Simulation summary

With r2SCAN+D3(BJ), we obtain for InGa4AlP6 (indium gallium aluminum phosphide) (R3) (+1% biaxial strain in the (0001) plane) (remark: without LO-TO splitting) a highest-frequency Γ mode without LO–TO splitting of 438 1/cm.
With PET-MAD-S 1.6 (machine-learned potential), we obtain for ordered Mg0.5Zn0.5O (R3m) (at 4 GPa) a mean atomic volume of 11 Å³/atom.
Calculations on beta-tridymite silicon(IV) oxide (P63/mmc) (-3% biaxial strain in the (11-20) plane) with GGA-PBE yield a cell parameter a of 5.230 Å, a c-axis lattice parameter of 8.400 Å, a mass density of 1.948 g cm⁻³, an average nearest-neighbor distance ⟨dNN⟩ of 1.607 Å, a min. Si–1NN distance of 1.600 Å and a maximum distance from Si to its first-shell neighbors of 1.618 Å. As measured, unstrained SiO2 (high tridymite, P63/mmc) has a density of 2.2 g/cm³ (given as specific gravity). As measured, unstrained SiO2 (α-tridymite, P63/mmc) has a = 5.01, c = 8.18 Å (hexagonal cell).
With MACE-MPA-0 (machine-learned potential), we obtain for tetragonal zirconium oxide sulfide a mean atomic volume of 14 Å³/atom. In experiments on ZrOS (P213), the volume is 15.40 Å³/atom (diffraction).
Calculations on ordered PtNi3Ge0.5Si3.5 (Pm) (-1% biaxial strain in the (001) plane) with GGA-PBE yield an average DOS within approximately ±0.4 eV of the Fermi level of 0.317 states/eV per atom, an elastic strain energy of 2.339 meV/atom and a mean in-plane stress (negative in compression) of -2.768 GPa.
With GGA-PBE, we obtain for the Li-In-Sn-Pb compound Li2In3Sn2Pb (Pmmm) (+1.5% biaxial strain in the (001) plane, other dimensions held) (remark: doubtful) an elastic strain energy of 2.643 meV/atom.
With r²SCAN, we obtain for CsCl-type HgMn (Pm-3m) (remark: not the ground state) an average DOS within approximately ±0.2 eV of the Fermi level of 0.417 states/eV per atom, an average electron speed at the Fermi level of 8.388 10⁵ m/s, a near-EF spin polarization of -35.82 % and a largest single-site spin moment (m_max) of 4.219 μB. When HgMn (Pm-3m) is measured, the ordered moment is 3.7 μB (powder, for Mn, neutron diffraction).
With GFN1-xTB (tight binding), we obtain for InGaAlP3 (indium gallium aluminum phosphide) (P3m1) an elastic tensor component C44 of 28.69 GPa.
Calculations on MnSbSe2I (C2/m) (+4.5% biaxial strain in the (001) plane) with GGA-PBE yield a cell parameter a of 14.09 Å, a lattice constant b of 4.244 Å, a c-axis lattice parameter of 9.945 Å, a mass density of 5.171 g cm⁻³, an average nearest-neighbor distance ⟨dNN⟩ of 2.685 Å and a min. Se–1NN distance of 2.609 Å. In experiments on MnSbSe2I (C2/m), a = 13.319, b = 4.036, c = 10.105 Å (153 K, X-ray diffraction, on the paper's own axes).
With TPSS, we obtain for Pt3ZrSi2Ge2 (Pm) (remark: doubtful: it includes the strain energy of another functional's geometry) a ΔHf of -0.5 eV per atom.
Calculations on B1 yttrium monoantimonide with rev-vdW-DF2 yield a compression modulus of 63 GPa. When it is measured, the bulk modulus is 58 GPa.
With r²SCAN, we obtain for theta-aluminium oxide (C2/m) a frequency of the lowest Γ-point optical mode (negative values denote imaginary frequencies) of 200.4 1/cm.
Calculations on caesium silver antimony bromide double perovskite (Fm-3m) (-3% biaxial strain in the (001) plane) with r²SCAN yield a mass density of 4.736 g cm⁻³, an average nearest-neighbor distance ⟨dNN⟩ of 2.955 Å, a min. Ag–1NN distance of 2.693 Å, a maximum distance from Ag to its first-shell neighbors of 2.944 Å and an ε⊥ (normal to the (001) plane) of 2.538 %.
With PBE+D3(BJ), we obtain for indium(II) sulfide (P63/mmc) (at 1.5 GPa) an average DOS within approximately ±0.2 eV of the Fermi level of 0.473 states/eV per atom, an average electron speed at the Fermi level of 5.723 10⁵ m/s and a ΔH relative to C2/m of 252.0 meV/atom.
With optB88-vdW, we obtain for lead titanium oxide (Pm-3m) (on the lattice of PbZrO3) an arithmetic mean of the Voigt and Reuss shear moduli of 53.06 GPa, an E_VRH of 130.4 GPa, an elastic tensor component C11 of 119.0 GPa, an elastic tensor component C12 of 60.71 GPa and an elastic tensor component C44 of 79.15 GPa. In the lab, unstrained PbTiO3 (P4mm) shows a Young's modulus of 81 GPa (298 K). In the lab, unstrained PbTiO3 (cubic paraelectric, Pm-3m) shows a C11 of 234 GPa (783 K) and a C44 of 62 GPa (783 K).
Calculations on ordered SnS0.125Se0.5Te0.375 (Pm) with r2SCAN+rVV10 (remark: doubtful) yield an effective mass of electrons of 0.19 m_0.